GaCl3 in Cmce
functional: HSE06
theoretical band gap: 5.35 eV

silicon monoselenide in Cmc2₁, orthorhombic
functional: vdW-DF-cx
formation energy: -0.26 eV/atom

NiIn₃ in P4/nmm, tetragonal, (0 0 1) surface plane
functional: RPBE
adsorption energy of H by RPBE: 0.45 eV

HfTa₂Ir₂CuInSn₂ in Imm2, orthorhombic
functional: r2SCAN
shear modulus: 77 GPa
Young's modulus: 199 GPa

Cu₃Sn in Cmcm, orthorhombic, (0 0 1) surface plane
functional: r2SCAN
work function: 4.66 eV

Ba₃SiO in R3̄, rhombohedral
functional: HSE06
theoretical band gap: 0.00 eV
experiment: Ba3SiO (orthorhombic inverse perovskite, Pnma): band gap 0.62 eV (ceramic, 300 K, diffuse reflectance)

TlBi8Ga14IrO36 in P2
functional: r2SCANh
volume: 13.3 Å³/atom

Fe₅B₆ in Cmmm, orthorhombic
functional: r2SCAN
net magnetic moment: 0.83 μB/atom

Cu₃SbTe in P4/nmm, tetragonal, (0 0 1) surface plane, slab: large
functional: r2SCAN
adsorption energy of F by r2SCAN: 0.95 eV

ordered AgGa₀.₅Al₀.₅Te₂ in I4̄, tetragonal
functional: r2SCAN+rVV10
volume: 30.3 Å³/atom

NaZnAs in P4/nmm, tetragonal
functional: HSE06
formation energy: -0.51 eV/atom

Ac3TaO7 in Cmcm
functional: r2SCAN+rVV10
shear modulus: 68 GPa
Young's modulus: 176 GPa

KBa₄Sr₃Bi₃Te₃ in P2₁/m, monoclinic, neutral Te vacancy (V_Te), Te-rich growth conditions
functional: r2SCAN+rVV10
formation energy: 4.18 eV

KY2AsTe2 in P-3m1
functional: r2SCAN+rVV10
net magnetic moment: 0.00 μB/atom

Cu₃TaTeSe₃ in R3m, rhombohedral
functional: HSEsol
net magnetic moment: 0.00 μB/atom

Ce₃CBi in Pm3̄m, cubic
functional: r2SCAN+rVV10
density: 8.42 g/cm³
cohesive energy: 5.27 eV/atom
states at Fermi level: 1.569 per eV per atom

CuGaGeS₄ in I4̄, tetragonal
functional: HSE06
formation energy: -0.56 eV/atom

Mn₄FeGe₃ in P3̄1m, trigonal, interstitial H (Hᵢ)
functional: r2SCAN
binding energy of one added H atom: -0.11 eV
volume that one added H atom takes up: -0.4 Å³
change of the cell's net moment with one H atom added: -0.82 μB
net moment lost on adding one H atom: 0.82 μB

La2LuZr4S10 in Cmcm
functional: HSE06
theoretical band gap: 0.00 eV

SrY₂Te₄ in I4̄2d, tetragonal
functional: r2SCAN+rVV10
bulk modulus: 29 GPa

Ru₂GaAlGe in I4₁/amd, tetragonal
functional: r2SCAN-L
formation energy: -0.41 eV/atom

Zr₂NbN₃ in P3̄m1, trigonal
functional: PBEsol
net magnetic moment: 0.00 μB/atom

CaYNiGa3 in I-4m2
functional: PBEsol
formation energy: -0.61 eV/atom

dimolybdenum carbide in Pnnm, orthorhombic, (1 0 0) surface plane
functional: r2SCAN
surface energy: 3.10 J/m2

Li₂CaHf₂N₄ in R3̄m, rhombohedral
functional: r2SCAN+rVV10
net magnetic moment: 0.00 μB/atom

InGaTeO6 in P-31c
functional: the study of doping limits (r2SCAN, against HSE06's band edges)
p-type doping limit above the valence-band top: 1.59 eV
n-type doping limit below the conduction-band bottom: -0.92 eV

As₂Se₂S in C2/m, monoclinic
functional: r2SCAN+D4
density: 4.79 g/cm³
energy above competing phases: 28 meV/atom

Zr₄ON in I4₁md, tetragonal, neutral N vacancy (V_N), N-rich growth conditions
functional: r2SCAN
formation energy: 3.89 eV

Mg₄Se₃Br₂ in Fdd2, orthorhombic
functional: HSE06
theoretical least direct gap: 3.89 eV
theoretical band gap with spin-orbit coupling: 3.05 eV

CaPt₁₂Zn₃ in Im3̄m, cubic, (1 1 1) surface plane
functional: r2SCAN
adsorption energy of whole H2O in r2SCAN: -0.84 eV

2H-copper aluminum oxide
functional: r2SCAN+U
theoretical band gap: 2.57 eV

SiPoO₄ in I4₁/amd, tetragonal
functional: r2SCAN
volume: 12.4 Å³/atom